## HfZrO4 (Pc), H–Sc complex (H_{i}–Sc_{Hf}), polar orthorhombic phase, Hf and Zr in alternate (001) planes, charge +1, C1 symmetry
PBEsol at r2SCAN's lattice results
bond length H-O (at the defect): 0.995 Å
distance H···O (to the nearest acceptor that the defect's H faces): 1.82 Å

## coherent periodic TiO2/HfO2 multilayer in the anatase structure with (001)-oriented layers, 3 and 1 cation planes in turn, stress-free, space group P-421m, the ideal anatase cell's axes a ≤ b
LDA results
remark: the same calculation in PBEsol on the r2SCAN+rVV10 structure missed its lab check
optical permittivity along a: 6.23
optical permittivity along b: 6.23
optical permittivity along c: 5.54

## the aqueous reaction H3PO4 + Ge(OH)3(OGeF(OH)2) → P(O)(OH)2(OGeF(OH)2) + Ge(OH)4, undissociated molecules at 1 mol/L in pure water, no explicit solvent
PBE0-D3(BJ)/SMD//B3LYP-D4 results
remark: checked against only a few measurements
Gibbs energy of reaction at 25 °C: 2.2 kJ/mol

## Mg-substituted wurtzite ZnO (66.7% cation-site substitution), (0001) film at -1% biaxial strain, one quasi-random Mg32Zn16O48 cell, uniform polarization reversal through the layered hexagonal structure
r2SCAN+rVV10 results
remark: this method missed its lab check; real films switch at far lower fields
intrinsic coercive field from the path's steepest slope (forward): 26.0 MV/cm
intrinsic coercive field from the path's steepest slope (backward): 26.0 MV/cm

## F⁻-mediated splitting of GeHF2-SiH3 (SiGe model cluster) at its Ge–Si bond under aqueous conditions, 3 further explicit waters, etchant at 1 mol/L, an alternative to the lowest path found, associative path
r2SCAN-D4/SMD//B3LYP-D4 results
remark: this method missed its lab check; rough, as a constrained structure stands in for a saddle; ωB97M-V's barriers for Ge and SiGe are far above those from measured etch rates
Gibbs energy barrier at 25 °C (largest rise from the reactants or any minimum reached first): 135.8 kJ/mol

## Cl⁻ formation from gaseous PbOCl2 by electron-induced ion-pair dissociation, leaving a rearranged PbOCl⁺ fragment
PBE0-D3(BJ)//ωB97X-D3(BJ) results
remark: not checked against measurements
thermochemical threshold energy at 0 K: 6.48 eV

## gas-phase ion-pair process e⁻ + Ir(NH2)2 → Ir(NH2)⁺ + NH2⁻ + e⁻
r2SCAN-D4//ωB97X-D3(BJ) results
remark: not checked against measurements
thermochemical threshold energy at 0 K: 11.21 eV

## gaseous Zr(CH2Ph)Cl3, name: (benzyl)trichlorozirconium
PBE0-D3(BJ)//ωB97X-D3(BJ) results
remark: not checked against measurements
vertical ionization energy: 8.42 eV
adiabatic ionization energy (the cation is rearranged): 7.51 eV
vertical electron affinity: 0.87 eV
adiabatic electron affinity (the anion is rearranged): 1.38 eV
anion vertical detachment energy (the anion is rearranged): 1.80 eV

## amorphous Al2O3 on amorphous InGa3Zn2O8, Al atom (bonded to 5 O at 1.82 to 1.97 Å; 4.7 Å into the amorphous Al2O3 from the interface) in a stack
HSE results
remark: one small model of the interface
intrinsic-atomic-orbital (IAO) charge of Al (ground state): 1.31 e

## monoclinic HfO2 (P2_1/c), Br atom occupying an O lattice site (Br_{O}), on the O site with 3 Hf neighbours at a mean 2.08 Å, net spin 0 μB at charge +3 and 1 μB at charge +2
r²SCAN results
remark: it has rearranged away from the named sites; one charge is never the lowest (negative U); the host also self-traps holes; such barriers missed their lab check, and real ones can be far lower
classical capture barrier from the configuration-coordinate curves (hole capture at charge +2): 0.35 eV

## gaseous MgCl(OEt), name: chloro(ethoxo)magnesium
ωB97M-V//ωB97X-D3(BJ) results
remark: not checked against measurements
vertical ionization energy: 9.77 eV
adiabatic ionization energy: 9.24 eV
vertical electron affinity: 0.12 eV
adiabatic electron affinity: 0.60 eV
anion vertical detachment energy: 1.48 eV

## pristine GaN(10-10), O atom (in Cl2MoO2; bonded to Mo) of reacted MoO2Cl2 (split into ClMoO2 (on Ga and N) and Cl (on Ga)), coverage 1.01 per nm²
r2SCAN ΔSCF on r2SCAN+rVV10 geometries results
remark: its lab check passed, but had no case like this; other products may be lower; less sure, as electrons probably drifted into a level that the hole pulls down
core-level O 1s binding energy (from the vacuum level of the adsorbate-free surface, calibrated to one measured line): 536.04 eV

## SnF2Cl⁺ + Cl + 2e⁻ channel in electron ionization of gaseous SnF2Cl2
ωB97M-V//ωB97X-D3(BJ) results
remark: not checked against measurements
thermochemical threshold energy at 0 K: 13.09 eV

## Zr(NH2)⁺ + Cl + 2e⁻ channel in electron ionization of gaseous ZrCl(NH2)
PBE0-D3(BJ)//ωB97X-D3(BJ) results
remark: not checked against measurements; a ground state's spin is unsure
thermochemical threshold energy at 0 K: 11.23 eV

## alpha-cristobalite SiO2 (101) surface, single silanol coverage 4.9 /nm², reaction O-SiH3* + O3 → O-SiH2(OOOH)* (oxidant's insertion; following O-H* + SiH3(NiPr2) → O-SiH3* + HNiPr2; the grafted Si is bonded to one O of the surface), 1.63 nm² cell
r2SCAN+rVV10 results
Bader charge of the reacting Si atom at the transition state: 2.79 e
Bader charge of the reacting H atom at the transition state: -0.24 e

## W (Im-3m), crystal surface cut parallel to the (5 5 -2) plane, unreconstructed, vicinal to (110)
r2SCAN+rVV10 on rescaled PBEsol geometries results
remark: not checked against measurements
surface energy: 4.2 J/m²

## protonation of adsorbed acac by N2H4* to form Hacac* and NH2NH* on Ru(10-11), Hacac: acetylacetone (enol), acac: acetylacetonate
optB88-vdW//rev-vdW-DF2 results
remark: not checked against measurements
reaction energy (each species adsorbed separately): -0.03 eV

## 1H-CaAlSi
GGA-PBEsol results
lattice constant a: 4.183 Å
lattice constant c: 4.283 Å
experimental value: a = 4.196, c = 4.414 Å (hexagonal 1H, flat AlSi planes, single crystal, synchrotron x-ray and neutron diffraction)

## the reaction SiCl2I2* → SiCl2I* + I* on Si-terminated TaSi2(10-12)
rev-vdW-DF2 results
Si-I distance in the transition state (breaking bond): 2.74 Å
magnitude of the transition state's imaginary frequency (rigid slab): 36 cm-1
net Bader charge on the adsorbate in the transition state: -0.28 e
zero-point correction to the forward barrier: -0.01 eV

## polar orthorhombic (Pca21) ZrO2 with uncompensated vacancies on 1.56% of the O sites, (001) film at -2% biaxial strain, Zr32O63 cell
r2SCAN+rVV10 results
density: 6.185 g/cm³
effective polar phonon frequency: 327 cm-1

## the gas-phase reaction La(NiPr2)3 → La(NHiPr)(NiPr2)2 + propene
ωB97M(2)//PBE0-D3(BJ) results
remark: not checked against measurements
reaction enthalpy at 298 K: 82.2 kJ/mol

## adsorbed Ti atom (Ti_ad) on free-standing monolayer 1T-PtSe2
HSE results
remark: the same atoms are lower as another defect; such values missed their lab check
transition level above valence band (+1/0): 0.19 eV
transition level below conduction band (+1/0): 1.79 eV
transition level relative to the vacuum level (+1/0): -5.94 eV
transition level above valence band (0/-1): 1.75 eV
transition level below conduction band (0/-1): 0.23 eV
transition level relative to the vacuum level (0/-1): -4.38 eV

## CH3CH2CH(a) → CH3CH2C(a) + H(a) on the Mo(321) facet
harmonic transition-state theory on rev-vdW-DF2 results
remark: this method missed its lab check on barriers
log10 of the forward rate constant in s⁻¹ (200 °C): 10.9
log10 of the forward rate constant in s⁻¹ (300 °C): 11.2
log10 of the forward rate constant in s⁻¹ (400 °C): 11.5
log10 of the backward rate constant in s⁻¹ (300 °C, per site at unit coverages): 3.6

## gas-phase dissociation MnCp(OH) → MnCp + OH
r2SCAN-D4//ωB97X-D3(BJ) results
remark: not checked against measurements
bond dissociation energy at 0 K: 4.03 eV